At the DFT-PBE level, MoSCl3 (space group C2/c, monoclinic) shows an average volume per atom of 28.6 Å3/atom. As measured, MoSCl3 (Pnma) has a volume of 25.29 Å³/atom (293 K, diffraction). At the DFT-r2SCAN level, double perovskite Sr2InTaO6 shows an average volume per atom of 13.6 Å3/atom. When it is measured, the volume is 13.35 Å³/atom (diffraction). According to r²SCAN+U+rVV10, the copper iron chloride CuFeCl6 (space group P-1, triclinic) has an average volume per atom of 22.0 Å3/atom. At the r²SCAN+U level, Li3FeF6 (space group R-3) shows an average volume per atom of 10.4 Å3/atom. At the DFT-r2SCAN level, the rubidium zinc arsenide RbZn4As3 (space group P4/mmm, tetragonal) shows an average volume per atom of 22.4 Å3/atom. In the lab, it shows a volume of 22.52 Å³/atom (200 K, diffraction). According to r²SCAN+D4, (S4Br2)(BBr3)2 (space group C2, monoclinic) has an average volume per atom of 31.6 Å3/atom. At the r²SCAN+D3 level, AuTe2I (space group Pmma, orthorhombic) shows an average volume per atom of 31.0 Å3/atom. As measured, AuTe2I (Pmma) has a volume of 30.24 Å³/atom (diffraction). According to DFT-PBE, HgAuI3 (space group I4122) has an average volume per atom of 155.3 Å3/atom. At the DFT-r2SCAN level, the hafnium ruthenium silicide HfRu2Si2 (space group I4/mmm, tetragonal) shows an average volume per atom of 15.3 Å3/atom. At the DFT-PBE level, CuAu II shows an average volume per atom of 15.0 Å3/atom. In the lab, it shows a volume of 14.44 Å³/atom (diffraction). According to DFT-r2SCAN, TaMoCo3Si (space group P63mc) has an average volume per atom of 12.2 Å3/atom. At the DFT-r2SCAN level, Li2SrPb (space group Fm-3m) shows an average volume per atom of 23.8 Å3/atom.